Q: What does DSH give for LiAsN$_2$ [#122]?
A: The calculated band gap E$_g$ is 5.9 eV.

Q: What does PBEsol+D3(BJ) give for Cs$_2$KCuF$_6$ [#225]?
A: The largest single-site spin moment (m$_{max}$) is 1.125 μB.

Task: estimate the PBEsol+D3(BJ) result for KCdP [#129].
Answer: calculated band gap E$_g$ 0.7 eV

Task: estimate the HISS result for LaRh2Zn3 [P6/mmm] (+2% uniaxial strain along [1-100], other dimensions held).
Answer: calculated band gap E$_g$ 0.0 eV

Task: estimate the PBEsol result for PdAl$_3$ [#11].
Answer: electron-phonon coupling constant λ 0.356 and 300 K electron mean free path 11.64 nm

Task: estimate the PET-MAD-S 1.6+D3(BJ) (machine-learned potential) result for BaAl$_2$Te$_4$ [#66] (remark: without LO-TO splitting).
Answer: highest phonon wavenumber at q = 0 (without LO–TO splitting) 366 cm-1

Task: estimate the DD-RSH-CAM result for wurtzite MgTe.
Answer: calculated band gap E$_g$ 3.6 eV
In experiments on it, the band gap is 3.49 eV (β, wurtzite, direct).

Q: What does r²SCAN-L give for CsCdCl3 [P63/mmc]?
A: The calculated band gap E$_g$ is 4.1 eV.
Measurements on CsCdCl3 (hexagonal perovskite, P63/mmc) find an optical gap of 5.13 eV (nanostructure, diffuse reflectance UV-vis).

Q: What does PBEsol give for ordered Cd$_{0.4}$Zn$_{0.6}$S [#160]?
A: The volume is 21 Å³ per atom.

Q: What does r2SCAN give for CaMg5P4 [P-3m1] (+2.4% biaxial strain in the (0001) plane)?
A: The lowest Γ-point phonon frequency excluding acoustic modes (imaginary reported as negative) is 85.74 cm-1, the relative permittivity ε$_r$ (electronic contribution, averaged over directions) is 7.494, the n$_∞$ (orientational average) is 2.737 and the birefringence Δn (n$_e$ − n$_o$) is 0.055.

Q: What does r2SCAN give for ZnN$_6$ [#5] ((001)-plane biaxial strain: -2.4%)?
A: The calculated band gap E$_g$ is 3.8 eV.

Task: estimate the HSE06 result for HfAl$_3$ [#221] (12 GPa).
Answer: lowest Γ-point phonon frequency excluding acoustic modes (imaginary reported as negative) 232.7 cm-1